* HfZrSSe3 (space group P2/m), neutral Hf interstitial, 24-atom cell: r2SCAN+D3(BJ) maximum host-atom displacement Δr_max 0.110 Å
* La2Au (space group Pnma), Cu replacing Au, 1/8 substitution: r2SCAN+rVV10 substitution energy E_sub 1.55 eV
* (010) Mg2Pt3Al surface (space group Cmmm), 12.3-Å-thick slab: LDA (remark: doubtful: it includes the strain energy of another functional's geometry) specific surface energy 2.02 J/m^2
* Ti2Co3Al2 (space group R3m): PET-OMat-S (machine-learned potential) single-crystal elastic constant C44 31.44 GPa, ν_H 0.404, polycrystalline longitudinal sound velocity 5.301 km s⁻¹, polycrystalline transverse sound velocity 2.128 km s⁻¹, Debye temperature (elastic) 301.5 K
* YScAu2Ga2, thin film exposing the (11-20) face, thickness ≈ 9 Å, Hg substituted for the outermost Au: HSE06 DOS within ~0.2 eV of E_F 0.510 states/eV per atom
* Ti6CSb (space group R-3), Ge replacing Sb, 1/4 substitution: PET-OMat-S (machine-learned potential) substitution energy E_sub 0.01 eV
* GdPdCd (space group P-62m): PBEsol (remark: doubtful: the k-mesh, or the interpolation on it, may be too coarse) lattice parameter along the a axis 7.559 Å, length of lattice vector c 3.867 Å [experiment: a = 7.582, c = 3.918 Å (diffraction)]
* MoSSe, Sb replacing Se in a sheet, 1/12 substitution: PBEsol (remark: doubtful) IP 5.36 eV
* (100) ordered Si0.5Ge0.5 surface (space group Pnnm), H-passivated thin film, t = 11.1 Å: HSE06 (remark: doubtful: the cell's symmetry or starting geometry may have kept it from a lower structure) γ (relative to bulk and molecular H2) 0.506 J/m^2
* Rb2BaCd2Se3S (space group Cm): HSE06 volume per atom 34.2 Å³ per atom
* β-ZrSi (space group Cmcm), Ga substituting for Si, 1 in 12: r2SCAN+SOC DOS within ~0.4 eV of E_F 0.300 states/eV per atom
* ordered GaSe0.625S0.375 (space group P3m1), neutral Se vacancy (site 4 of 5), pure-element reservoirs, 48-atom supercell: r²SCAN (remark: doubtful: it includes the strain energy of another functional's geometry) formation enthalpy 2.86 eV